| Formula | Space group | System | measured | Theory | Result |
|---|---|---|---|---|---|
| MnNi3F8 | P2/m | -1.6% biaxial strain in the (001) plane | - | LDA+U | largest local magnetic moment (spin contribution) 4.620 μ_B |
| Li$_4$Mn$_2$O$_5$ | Fddd, #70 | - | - | r2SCAN | largest local magnetic moment (spin contribution) 3.510 μ_B |
| double perovskite Sr$_2$CoTeO$_6$ | - | - | ordered moment 2.25 μB (for Co, 4 K, neutron powder diffraction) | PBE+U | largest local magnetic moment (spin contribution) 2.710 μ_B |
| HfTi2VO8 | Pm | +2.4% uniaxial strain along [100], other dimensions held | - | HSEsol | largest local magnetic moment (spin contribution) 0.786 μ_B |
| SmOCl | P4/nmm, #129 | - | - | r2SCAN | largest local magnetic moment (spin contribution) 4.865 μ_B |
| K$_6$V$_2$O$_7$ | P2$_1$/c, #14 | - | - | PBE+U | largest local magnetic moment (spin contribution) 0.940 μ_B |
| Sr$_2$ScNiO$_5$ | Ima2, #46 | - | - | r2SCAN | largest local magnetic moment (spin contribution) 1.820 μ_B |
| CsVI$_3$ | P6$_3$/mmc, #194 | AFM stacking of FM (0001) layers | CsVI3 (CsNiCl3 type, P63/mmc): ordered moment 1.6 μB (for V, extrapolated to 0 K) | r2SCAN | largest local magnetic moment (spin contribution) 2.630 μ_B; relative energy vs. FM start -69.37 meV per V atom |